cubic Lu2O3: calculated and measured properties

### Transverse speed of sound
| source | value | notes |
|---|---|---|
| lab | 2.772 km/s | Mn2O3 type, polycrystal, 293 K, 96% dense, resonance |
| r²SCAN | 2.8 km/s | calculated |

### Electronic dielectric constant
| source | value | notes |
|---|---|---|
| lab | 4 | - |
| r²SCAN | 3.87 | calculated |
| r2SCAN shifted to the HSE06 gap | 3.73 | calculated |
| r2SCANh | 3.7 | calculated |
| HSE06 | 3.61 | calculated |

### Lattice constant a
| source | value | notes |
|---|---|---|
| lab | 10.391 Å | - |
| lab | 10.391 Å | X-ray powder diffraction |
| lab | 10.37 Å | cubic |
| lab | 10.39 Å | D5_3 (bixbyite type), diffraction |
| PBEsol | 10.31 Å | calculated |
| PBE0 | 10.39 Å | calculated |
| r2SCANh | 10.36 Å | calculated |
| HSE06 | 10.39 Å | calculated |
| rVV10 | 10.49 Å | calculated |
| LDA | 10.21 Å | calculated |
| PBE | 10.44 Å | calculated |
| revPBE | 10.51 Å | calculated |
| HSE06+D3 | 10.31 Å | calculated |
| BLYP | 10.54 Å | calculated |
| r2SCAN+rVV10 | 10.33 Å | calculated |
| optB86b-vdW | 10.38 Å | calculated |
| HSEsol | 10.3 Å | calculated |
| r²SCAN | 10.36 Å | calculated |